Computed values

According to PBE0@PBE, Mg₂Zn₂SnSiO₈ in Imm2 has a calculated energy band gap of 4.31 eV. At the HSE06@PBE level, InGaAlAs₃ in P3m1 shows a calculated energy band gap of 1.08 eV. At the DFT (PBE) level, the (110) surface of Ti₂CoAl₃ in P4mm (6.1 Å thick film) shows a calculated energy band gap of 0.00 eV. According to RPBE, the (11-20) surface of Cd₂NF in R-3m (3.5 Å thick film) has a calculated energy band gap of 0.00 eV. Experiment gives bulk Cd2NF (alloy, Fm-3m) an optical gap of 2.48 eV (298 K, UV-vis diffuse reflectance). At the HSE06@PBE level, a sheet of SnGeS2 in Pmc21 (1 layer) shows a calculated energy band gap of 2.14 eV. According to HSE06@PBE, chalcopyrite LiInSe₂ has a calculated energy band gap of 2.48 eV. Experiment gives LiInSe2 (Pna21) a band gap of 2.83 eV (298 K). At the DFT (r2SCAN) level, SnF2 in P41212 shows a calculated energy band gap of 3.61 eV. According to DFT (PBEsol), the (001) surface of AgZr2 in I4/mmm (6.1 Å film) has a calculated energy band gap of 0.00 eV. According to DFT (r2SCAN), the (010) surface of Ca₂Cu in Pnma (8.3 Å thick film) has a calculated energy band gap of 0.00 eV. At the RPBE level, SnSi₅ in Pm shows a calculated energy band gap of 0.30 eV. According to DFT (r2SCAN), BaZn₂P₂ in I4/mmm (remark: doubtful: the gap is so narrow that the bands may be crossed or inverted) has a calculated energy band gap of 0.14 eV. At the HSEsol level, the (001) surface of GeSiO₄ in P2₁/c (7.1 Å thick film) shows a calculated energy band gap of 4.87 eV.